Computed values

Formula; Symmetry; System; measured; Method; Remark; Result
cesium lead bromide; Cmcm, #63; +2.4% biaxial strain in the (010) plane; unstrained CsPbBr3 (Pnma): volume 39.66 Å³/atom (293 K, diffraction); PET-MAD-S 1.6 (machine-learned potential); -; volume 39.1 Å³/atom
Ti3WAl2; P4/mmm; -; -; r2SCAN+SOC; -; volume 16.1 Å³/atom
V2CuCS2; P3m1; -; -; HSE12s; -; volume 12.5 Å³/atom
Sc3In2GaN6; P3m1; -; -; r²SCAN; without LO-TO splitting; top optical phonon 682 cm-1